We ran DFT (r2SCAN) on orthorhombic AlNiY [Pbcm, #57] and found that its mean atomic volume is 18.2 Å3/atom.
When hexagonal tungsten(VI) oxide [P6<sub>3</sub>cm, #185] is calculated with DFT (r2SCAN), the V<sub>zz</sub> at the W nucleus is 16.2 ×10²¹ V/m² and the asymmetry parameter η of the W EFG tensor is 0.93.
We ran DFT (r2SCAN) on rhombohedral Sn<sub>4</sub>IrNi<sub>2</sub> [R-3m, #166] and found that its bare conduction-electron plasma energy E<sub>p</sub> is 5.73 eV, its minimum unscreened plasma energy over polarizations is 4.19 eV, its ħω of the lowest plasmon is 15.55 eV, its solar absorptance of an opaque sample is 41 %, its VLT (10 nm film) is 24 % and its hyperbolic bandwidth is 0.00 eV.
We ran DFT (r2SCAN) on orthorhombic Pd<sub>3</sub>Ba<sub>4</sub>Si [Pmm2, #25] and found that its density of states at the Fermi energy is 0.50 per eV per atom.
We ran DFT (r2SCAN) on rhombohedral ZnCuNi<sub>2</sub>Sc<sub>4</sub> [R-3m, #166] and found that its interband part of Im ε(ω) at a photon energy of 0.5 eV is 92, its interband part of Im ε(ω) at a photon energy of 0.75 eV is 23, its interband part of Im ε(ω) at a photon energy of 1 eV is 10, its interband part of Im ε(ω) at a photon energy of 1.25 eV is 5.3, its interband part of Im ε(ω) at a photon energy of 1.5 eV is 4.8 and its interband part of Im ε(ω) at a photon energy of 2 eV is 6.9.
When HoNiGa2 [Cmcm] is calculated with DFT (r2SCAN), the volume-normalized absorption cross section of a small nanosphere in water (400–700 nm) is 16 μm²/μm³ and the volume-normalized absorption cross section of a small nanosphere in water (700–1350 nm) is 5.0 μm²/μm³.
We ran DFT (r2SCAN) on TiNiAuAl [F-43m] and found that its shear modulus is 28.1 GPa, its modulus of elasticity in tension is 79.9 GPa, its lateral contraction ratio ν is 0.42, its mass per unit volume is 9.42 g/cm^3, its K is 165 GPa and its A^U is 7.1.
When rhombohedral Tl<sub>2</sub>H<sub>2</sub>Te [R-3m, #166] is calculated with r²SCAN+rVV10, the average atomic basin volume of thallium from Bader analysis is 31.6 Å³, the average atomic basin volume of hydrogen from Bader analysis is 7.2 Å³ and the average atomic basin volume of tellurium from Bader analysis is 42.8 Å³.
When tetragonal Ga<sub>2</sub>Fe<sub>2</sub>YB [P4/mmm, #123] is calculated with DFT (r2SCAN), the number of electrons in occupied 4d states per Y atom is 2.1, the band center ε_4d − E<sub>F</sub> of occupied Y states is -2.71 eV, the number of electrons in occupied 3d states per Fe atom is 6.8, the band center ε_3d − E<sub>F</sub> of occupied Fe states is -2.64 eV, the number of electrons in occupied 4s states per Ga atom is 1.1 and the band center ε_4s − E<sub>F</sub> of occupied Ga states is -7.14 eV.
We ran DFT (r2SCAN) on La4B4Cl5 [C2/m] and found that its stiffness coefficient c<sub>44</sub> is 18.6 GPa, its stiffness coefficient c<sub>55</sub> is 22.5 GPa, its stiffness coefficient c<sub>66</sub> is 8.7 GPa, its stiffness coefficient c<sub>15</sub> is 5.2 GPa, its stiffness coefficient c<sub>25</sub> is -7.5 GPa and its stiffness coefficient c<sub>35</sub> is 16.1 GPa.
We ran DFT (r2SCAN) on monoclinic AgY<sub>2</sub>C [P2<sub>1</sub>/m, #11] and found that its number of electrons in occupied 4d states per Y atom is 1.9, its number of electrons in occupied 4d states per Ag atom is 9.8, its band center ε_4d − E<sub>F</sub> of occupied Ag states is -5.12 eV, its number of electrons in occupied 2p states per C atom is 3.4 and its band center ε_2p − E<sub>F</sub> of occupied C states is -1.89 eV.
When tetragonal Ni<sub>4</sub>Y<sub>2</sub>GeP<sub>3</sub> [P4mm, #99] is calculated with DFT (r2SCAN), the mean interband ε″ (800–2500 nm) is 23.
We ran r²SCAN+U on tetragonal Cu<sub>2</sub>CeRbF<sub>8</sub> [I422, #97] and found that its formation enthalpy is -2.91 eV atom⁻¹.
When monoclinic InGdCl<sub>6</sub> [C2, #5] is calculated with r²SCAN+rVV10, the abs(C<sub>Q</sub>) for In is 14.3 MHz and the highest In NQR frequency is 2.35 MHz.
We ran DFT (r2SCAN) on triclinic AgCuPd<sub>3</sub> [P-1, #2] and found that its formation enthalpy is -0.05 eV atom⁻¹.
We ran DFT (r2SCAN) on tetragonal Y<sub>2</sub>Ba<sub>2</sub>O<sub>5</sub> [P4/mmm, #123] and found that its average atomic basin volume of barium from Bader analysis is 25.2 Å³, its average atomic basin volume of yttrium from Bader analysis is 13.7 Å³ and its average atomic basin volume of oxygen from Bader analysis is 16.9 Å³.
When monoclinic Al<sub>2</sub>MgBr<sub>8</sub> [C2/c, #15] is calculated with r²SCAN+rVV10, the E above hull is 0.0 meV per atom, the energy of cohesion is 3.30 eV atom⁻¹ and the mass per unit volume is 3.58 g/cm^3.
When Y3Zn4Al2 [C2/m] is calculated with DFT (r2SCAN), the volume-normalized absorption cross section of a small nanosphere in water (400–700 nm) is 22 μm²/μm³ and the volume-normalized absorption cross section of a small nanosphere in water (700–1350 nm) is 6.4 μm²/μm³.
We ran DFT (r2SCAN) on tetragonal Sn<sub>7</sub>MgBa<sub>2</sub> [P-4m2, #115] and found that its mass per unit volume is 5.74 g/cm^3.
When orthorhombic barium bromoiodide [Pnma, #62] is calculated with r²SCAN+rVV10 shifted to the HSE06 gap, the photon energy hν at the 1 per micron onset of direct absorption is 5.09 eV, the theoretical onset energy in excess of the band gap E<sub>g</sub> is 0.65 eV, the photon energy hν at the 10 per micron onset of direct absorption is 5.66 eV, the direct optical absorption coefficient α at λ = 589 nm is 0.00 per μm and the theoretical maximum power conversion efficiency of a 0.5 μm thick solar cell from direct absorption is 0.0 %.
When orthorhombic Ga<sub>3</sub>CaSr [Cmcm, #63] is calculated with DFT (r2SCAN), the formation enthalpy is -0.56 eV atom⁻¹.
When the 99Ru Mössbauer spectrum of Y7Ru2Bi2 [Imm2] is calculated with DFT (r2SCAN), the isomeric shift of ruthenium referred to Ru metal is 0.14 mm/s, the Mössbauer quadrupole coupling of ruthenium is -0.47 mm/s, the V<sub>zz</sub> at the Ru nucleus is -6.09 ×10²¹ V/m² and the asymmetry parameter η of the Ru EFG tensor is 0.63.
We ran DFT (r2SCAN) on Heusler AlMnPd<sub>2</sub> and found that its average atomic basin volume of palladium from Bader analysis is 19.9 Å³, its average atomic basin volume of manganese from Bader analysis is 10.8 Å³ and its average atomic basin volume of aluminum from Bader analysis is 7.5 Å³.
We ran hybrid DFT (HSE06) on β-magnesium molybdate [C2/m, #12] and found that its theoretical band gap is 5.20 eV. As measured, it has an optical gap of 4.97 eV (the energy at which the edge's Urbach tails converge, from 100 to 500 K, by optical absorption, on a single crystal).
When trigonal AuPt<sub>2</sub>Mg<sub>6</sub> [P-3m1, #164] is calculated with DFT (r2SCAN), the Pt 5d projected DOS at the Fermi level (states/eV per Pt atom) is 0.15 and the Au 5d projected DOS at the Fermi level (states/eV per Au atom) is 0.044.
When NaCeSn2Cl8 [P-1] is calculated with r²SCAN+U, the average atomic basin volume of sodium from Bader analysis is 10.1 Å³, the average atomic basin volume of cerium from Bader analysis is 20.6 Å³, the average atomic basin volume of tin from Bader analysis is 24.2 Å³ and the average atomic basin volume of chlorine from Bader analysis is 35.0 Å³.
We ran DFT (r2SCAN) on tin-119 Mössbauer spectra of orthorhombic SnPd<sub>2</sub>P [Pnma, #62] and found that its δ<sub>IS</sub> (Sn, rel. to CaSnO<sub>3</sub> or SnO<sub>2</sub>) is 2.13 mm/s, its Sn quadrupole splitting is -1.43 mm/s, its V<sub>zz</sub> at the Sn nucleus is 15.6 ×10²¹ V/m² and its asymmetry parameter η of the Sn EFG tensor is 0.83.
When monoclinic Au<sub>2</sub>PtPdBa<sub>8</sub> [P2/m, #10] is calculated with DFT (r2SCAN), the mean net atomic charge of Ba from Bader analysis is 0.93 e, the mean net atomic charge of Pd from Bader analysis is -1.82 e, the mean net atomic charge of Pt from Bader analysis is -1.99 e and the mean net atomic charge of Au from Bader analysis is -1.80 e.
We ran DFT (r2SCAN) on Y3AuN [Cmcm] and found that its d ln M/d ln V is 1.19 and its K is 92.9 GPa.
We ran r²SCAN+U on RbGaUCl6 [P-31c] and found that its V<sub>zz</sub> at the Rb nucleus is 0.50 ×10²¹ V/m², its asymmetry parameter η of the Rb EFG tensor is 0.00, its abs(C<sub>Q</sub>) for Rb is 1.63 MHz, its highest Rb NQR frequency is 0.813 MHz, its V<sub>zz</sub> at the Ga nucleus is 0.69 ×10²¹ V/m² and its asymmetry parameter η of the Ga EFG tensor is 0.00.
When MgCr2O2(PO4)2 [P1] is calculated with hybrid DFT (HSE06), the largest unsigned sphere-projected magnetic moment among chromium sites is 1.90 Bohr magnetons and the largest unsigned sphere-projected magnetic moment among oxygen sites is 0.47 Bohr magnetons.
When rhombohedral Pd<sub>3</sub>Ca [R-3m, #166] is calculated with DFT (r2SCAN), the formation enthalpy is -0.57 eV atom⁻¹.